crystal & symmetry & experiment & method & volume per atom [A^3/atom] \\
\hline
rhombohedral TlSbSe2 & R-3m & TlSbSe2 (Cmmm): volume = 28.21 Å³/atom (diffraction) & r2SCAN & 29 \\
monoclinic GeCl2 & C2/c & - & rev-vdW-DF2 & 28 \\
hexagonal InHfS2 & P6_3/mmc & - & r2SCAN & 24 \\
tetragonal CdZnGeS4 & I-4 & - & HSE06 & 23 \\
trigonal Ti36Al20N21 & P-3m1 & - & r2SCAN & 13 \\
NaBaSb & P63/mmc & - & r2SCAN+rVV10 & 34 \\
Sr3CaH4Br4 & P4mm & - & HSE06+D3 & 20 \\
orthorhombic BaSrHf2O6 & Imm2 & - & r2SCAN & 14 \\
tetragonal NaLiTl2S4 & I-4m2 & - & r2SCAN & 22 \\
trigonal GaGeSe & P-3m1 & - & r2SCAN+rVV10 & 24 \\
hexagonal LaRh3Si2 & P6/mmm & - & r2SCAN & 17 \\
cubic NiSi3P4 & P-43m & NiSi3P4 (I-42m): volume = 17.22 Å³/atom (diffraction) & r2SCAN+rVV10 & 17 \\
NaLi2TaO4 & C2/m & - & r2SCAN & 10 \\
PtRhSBr5 & P-1 & - & r2SCAN+rVV10 & 25 \\
orthorhombic TiIn3 & Cmmm & - & r2SCAN & 22 \\
orthorhombic TcAs & Pnma & - & r2SCAN & 15 \\
CaY5P4 & P-3m1 & - & r2SCAN & 27 \\
rhombohedral Th3Pd4 & R-3 & - & r2SCAN+rVV10 & 22 \\
tetragonal UOF4 & I4/m & UOF4 (R3m): volume = 15.56 Å³/atom (diffraction) & r2SCAN+D4 & 15 \\
cubic CsHgCl3 & Pm-3m & volume = 32.20 Å³/atom (diffraction) & r2SCAN+rVV10 & 29 \\
YZn2Al6P8 & P3m1 & - & r2SCAN & 20 \\
Li3MgPtAu3 & R-3m & - & r2SCAN & 15 \\
PtPbBi & P213 & - & r2SCAN+rVV10 & 25 \\
rhombohedral RuO3 & R-3c & - & r2SCAN & 11 \\